Computed values

Ta2CrRuN2 (P4mm) | LDA | calculated band gap: 0.0 eV
rhombohedral Sc2SnP (R-3m) | mBEEF | calculated band gap: 0.0 eV
trigonal Ag3PO4 (trisilver phosphate) (P-3m1), uniaxially strained by +1% along [11-20], zero transverse strain | HSE06 | calculated band gap: 1.7 eV
Mg2ScCu (F-43m) | HSE06 | calculated band gap: 0.0 eV
rhombohedral ordered In0.25Ga0.75As (R3m) | r²SCAN | calculated band gap: 0.4 eV [lab value: In0.25Ga0.75As (alloy, F-43m): band gap 1.18 eV (film, strained on GaAs, optical measurement)]
tetragonal ordered Si0.75Sn0.25 (I4/mmm) | PBEsol | calculated band gap: 0.0 eV
4H-stannic sulfide, under +3.6% shear between [0001] and [1-100] | GW (G0W0 from r²SCAN) | calculated band gap: 2.5 eV [lab value: unstrained SnS2 (4-layer polytype, P63mc): band gap 2.22 eV (optical absorption)]
tetragonal NbRuRhAl (P4mm) | HISS+SOC | calculated band gap: 0.0 eV
BaZrSb2O8 (P-3m1) | HSE06 | calculated band gap: 4.4 eV
MgZr2C (P63/mmc) | AM05+SOC | calculated band gap: 0.0 eV
hexagonal Cd2MnTe3 (P63mc) | HISS (remark: not the ground state) | calculated band gap: 2.0 eV
monoclinic SiO2 (silicon(IV) oxide) (Cc) | optB88-vdW | calculated band gap: 6.0 eV [lab value: SiO2 (hexagonal, P3121): band gap 8.9 eV (direct)]
Nb3TiMo4 (P4/mmm) | HISS | calculated band gap: 0.0 eV
hexagonal ordered RbGaSi0.5Ge0.5 (P-6m2), (0001) plane strained biaxially by +3% | r²SCAN | calculated band gap: 0.2 eV
trigonal In2GaN3 (P-3m1), (0001) plane strained biaxially by -2% | HSE06@PBE | calculated band gap: 1.7 eV
orthorhombic SiSO (I212121) | B1WC | calculated band gap: 4.7 eV